Rb3Au3Sb2 (R-3m): calculated and measured properties

Lattice constant a. Measurements give 6.443 Å (diffraction). Calculations give 6.392 Å with DFT-PBEsol and 6.636 Å with DFT-PBE.

Lattice constant c. Measurements give 21.69 Å (diffraction). Calculations give 21.8 Å with DFT-PBEsol and 21.98 Å with DFT-PBE.

Volume. Measurements give 32.49 Å³/atom (diffraction). Calculations give 31.91 Å³/atom with PET-OMAD-S (machine-learned potential), 34.96 Å³/atom with MACE-MPA-0 (machine-learned potential), 29.33 Å³/atom with DFT (LDA), 35.12 Å³/atom with DFT-PBE, 32.45 Å³/atom with r2SCAN+D3(BJ), 28.81 Å³/atom with PBEsol+D3(BJ), 33.65 Å³/atom with DFT-r2SCAN, 32.14 Å³/atom with DFT-PBEsol, 33.17 Å³/atom with PET-MAD-S 1.6 (machine-learned potential), 32.62 Å³/atom with HSEsol and 32.25 Å³/atom with r2SCAN+rVV10.